{"compound": "In₃Al₃PAs₅", "space_group": "#1", "method": "r2SCAN+rVV10", "theoretical maximum bandgap in the neighbourhood of the Fermi energy [eV]": 1.302, "theoretical energy separation between the highest filled and lowest empty states [eV]": 1.302}
{"compound": "stannite-type Cu₂ZnGeTe₄", "system": "Pd substitutional on Cu (PdCu), 25% Pd doping", "method": "LDA", "remark": "doubtful: the result may have an error that comes from the set-up or the analysis", "theoretical maximum bandgap in the neighbourhood of the Fermi energy [eV]": 0.305}
{"compound": "trirutile-type magnesium tantalate", "system": "Mn substitutional on Mg (MnMg), substituted fraction x = 1/4", "observed": "MgTa2O6 (P42/mnm): optical gap = 4.28 eV (at an unstated temperature, from the absorption edge in transmission, on a single crystal)", "method": "HISS", "theoretical maximum bandgap in the neighbourhood of the Fermi energy [eV]": 3.736, "theoretical energy separation between the highest filled and lowest empty states [eV]": 3.736, "cell spin magnetic moment [μ_B]": 5}
{"compound": "Sn₃Bi₁₂S₁₉Cl₂", "space_group": "#8", "system": "dopants on nearby sites", "method": "LDA", "theoretical maximum bandgap in the neighbourhood of the Fermi energy [eV]": 0.453, "theoretical energy separation between the highest filled and lowest empty states [eV]": 0.000}